Simulation summary

Formula	Symmetry	Case	Theory	Remark	Result	observed
NaCl-type rubidium hydride	-	Ba_{Rb}, 1/27 substitution	GGA-PBEsol	doubtful	substitution energy 0.1 eV	-
(112̄0)-oriented HgBaO₂ surface	#166	4.2 Å slab	HSE06@PBE	-	electron affinity 1.7 eV	-
(001)-oriented beta-silver(I) selenide surface	-	3.8 Å slab	GGA-PBEsol	doubtful: it includes the strain energy of another functional's geometry	surface energy per unit area 0.5 J/m^2	-
GeSi2N4	I-42d	-	HSE	-	computed widest band gap in the vicinity of the Fermi level 4.601 eV; computed occupied-unoccupied gap 4.601 eV	-
MoSTe	#164	-	optB86b-vdW	doubtful: it includes the strain energy of another functional's geometry	formation energy per atom -0.6 eV atom⁻¹	-
Co₇Hf₄Ge₆	#229	Hf_{Co} (q = 0) (6-fold site), 34-atom host supercell	GGA-PBE	-	DOS near E_F (about ±0.4 eV) 0.502 states/eV per atom	-
GeBi₂Sb₂Te₇	#156	-	DFT-LDA	doubtful: it includes the strain energy of another functional's geometry	formation energy per atom -0.1 eV atom⁻¹	-
L12 Pd3Au	Pm-3m	-	EAM (force field)	-	θ_D from the mean sound velocity 233.5 K	-
CuSr₂O₂I₂	#139	-	PBE+D3(BJ)	-	unit-cell edge length a 4.029 Å; cell parameter along the c axis 19.48 Å; volumetric mass density 5.509 g/cm³; average nearest-neighbour interatomic distance 2.559 Å; average spacing between adjacent layers 9.740 Å	a = 4.03 Å (powder)
CoAl	#123	-	PET-OMat-S (machine-learned potential)	-	bulk modulus B_0 176 GPa	CoAl (CsCl type, Pm-3m): bulk modulus = 162 GPa
Zn₃CdMgSe₅	#44	-	GGA-PBEsol	-	effective mass of electrons 0.10 mₑ	-
(110)-oriented rutile-type silicon dioxide surface	-	9.0 Å slab	GGA-PBE	-	average nearest-neighbour interatomic distance 1.754 Å; distance between the top and bottom atomic planes of the slab 8.351 Å; shortest interatomic distance d_min 1.692 Å	-